Crystal & Space group & Case & experiment & Functional & Remark & Result \\
\hline
potassium manganese trichloride & P4/mbm & - & KMnCl3 (orthorhombic, Pnma): ordered moment 3.78 μB (for Mn, 1.4 K) & BLYP & not the ground state & highest spin magnetic moment among all atomic sites 4.624 Bohr magnetons \\
Cs$_{2}$MnBr$_{6}$ & Fm$\bar{3}$m & - & - & r2SCAN & - & highest spin magnetic moment among all atomic sites 3.270 Bohr magnetons \\
MgCu5O8 & I-4m2 & - & - & r2SCAN & not the ground state & highest spin magnetic moment among all atomic sites 0.983 Bohr magnetons \\
MgVO$_{2}$ & I4$_{1}$/amd & - & - & PBEsol & - & highest spin magnetic moment among all atomic sites 2.033 Bohr magnetons \\
MgCr$_{5}$Se$_{8}$ & F$\bar{4}$3m & - & - & HSE06 & - & highest spin magnetic moment among all atomic sites 3.814 Bohr magnetons \\
FeMn$_{2}$S$_{4}$ & Cm & - & - & r2SCAN & - & highest spin magnetic moment among all atomic sites 3.862 Bohr magnetons \\
TmVO4 & I41/amd & - & - & PBEsol+SOC & - & highest spin magnetic moment among all atomic sites 1.682 Bohr magnetons; largest magnitude of the atomic orbital moment μ$_{L}$ 2.835 Bohr magnetons \\
(11$\bar{2}$0) GdZnPO surface & R$\bar{3}$m & 3.9 Å thick film & - & r2SCAN & - & highest spin magnetic moment among all atomic sites 6.876 Bohr magnetons \\
NaLiMnBr$_{2}$Cl$_{2}$ & Pm & - & - & r2SCANh & - & highest spin magnetic moment among all atomic sites 4.568 Bohr magnetons \\
In$_{2}$GaAl$_{3}$P$_{6}$ & P3m1 & neutral In monovacancy (VIn) (site 2 of 2), periodic cell with 36 atoms & - & LDA & - & highest spin magnetic moment among all atomic sites 0.243 Bohr magnetons \\
TiMo2NbS8 & Imm2 & neutral Mo vacancy, 24-atom cell & - & r2SCAN+D3(BJ) & - & highest spin magnetic moment among all atomic sites 0.416 Bohr magnetons \\
NpOSe & P4/nmm & - & - & HISS & - & highest spin magnetic moment among all atomic sites 2.803 Bohr magnetons \\
Ca$_{2}$MnI$_{6}$ & R$\bar{3}$ & sheet, 2-layer stack & - & BEEF-vdW & - & highest spin magnetic moment among all atomic sites 4.404 Bohr magnetons \\
HfVO$_{4}$ & C2/m & - & - & r2SCAN & - & highest spin magnetic moment among all atomic sites 0.796 Bohr magnetons \\
RaMoF$_{6}$ & R$\bar{3}$m & - & - & PBEsol & - & highest spin magnetic moment among all atomic sites 1.228 Bohr magnetons \\
(100) RbNa$_{2}$NiO$_{2}$ surface & I4/mmm & 9.3 Å thick film & - & HSE06 & - & highest spin magnetic moment among all atomic sites 0.950 Bohr magnetons \\
Na$_{2}$MnSnSe$_{4}$ & I$\bar{4}$ & - & - & r2SCAN & - & highest spin magnetic moment among all atomic sites 4.403 Bohr magnetons \\
LaZr$_{2}$CrN$_{4}$ & P2$_{1}$/m & neutral antisite La on the Zr sublattice (LaZr), periodic cell with 32 atoms & - & HSE03 & doubtful: differences from other cells or methods may come from unequal k-meshes, smearings or other settings & highest spin magnetic moment among all atomic sites 2.313 Bohr magnetons \\
delafossite CuGaO2 & R-3m & Mo substituting for Ga, 25% Mo & - & r2SCAN & doubtful: two programs disagree under PBEsol & highest spin magnetic moment among all atomic sites 2.484 Bohr magnetons \\
V5S8 & C2/m & - & ordered moment 1.5 μB (for V, neutron diffraction) & r2SCAN+rVV10 & - & highest spin magnetic moment among all atomic sites 1.876 Bohr magnetons \\
MgCrP$_{2}$O$_{7}$ & C2 & - & - & WC & - & highest spin magnetic moment among all atomic sites 3.746 Bohr magnetons \\
gadolinium disilicate & P2$_{1}$/c & - & - & PBEsol+SOC & - & highest spin magnetic moment among all atomic sites 6.742 Bohr magnetons; largest magnitude of the atomic orbital moment μ$_{L}$ 0.015 Bohr magnetons \\
(101) BaSr$_{2}$Fe$_{2}$O$_{6}$ surface & I4/mmm & 3.8 Å thick film & - & r2SCAN & not the ground state & highest spin magnetic moment among all atomic sites 3.740 Bohr magnetons \\
CsMnF$_{4}$ & P4/n & - & ordered moment 4 μB (for Mn, 2.2 K, neutron powder diffraction) & r2SCAN & - & highest spin magnetic moment among all atomic sites 3.434 Bohr magnetons \\
NpAl4 & Imma & (100) surface, 6.6 Å film & - & SOGGA & not the ground state & highest spin magnetic moment among all atomic sites 3.903 Bohr magnetons \\
ErZn & - & (110) film, about 7 Å thick, with lutetium in place of the outermost erbium & - & r2SCAN & - & highest spin magnetic moment among all atomic sites 2.828 Bohr magnetons \\
Ga$_{2}$Al$_{5}$BAs$_{8}$ & Fmm2 & neutral As monovacancy (VAs) (site 2 of 4), periodic cell with 32 atoms & - & PBEsol & - & highest spin magnetic moment among all atomic sites 0.090 Bohr magnetons \\
(111) Rb$_{2}$ReCl$_{6}$ surface & Fm$\bar{3}$m & 23.0 Å thick film & - & LDA (VWN) & not the ground state & highest spin magnetic moment among all atomic sites 1.866 Bohr magnetons \\
(100) CrCu$_{8}$ surface & I4/mmm & 7.6 Å thick film & - & HSE06 & doubtful: the result may have an error that comes from the set-up or the analysis & highest spin magnetic moment among all atomic sites 3.809 Bohr magnetons \\
Cs2NpBr6 & Fm-3m & (111) surface, 6.3 Å film & - & HSE06 & - & highest spin magnetic moment among all atomic sites 2.954 Bohr magnetons \\
(10$\bar{1}$0) Rb$_{2}$LiCrI$_{6}$ surface & P$\bar{3}$m1 & 6.8 Å thick film & - & HSE06 & - & highest spin magnetic moment among all atomic sites 3.290 Bohr magnetons \\
(100) bismuth manganese trioxide surface & Pnma & 8.4 Å thick film & - & PBEsol & - & highest spin magnetic moment among all atomic sites 3.343 Bohr magnetons \\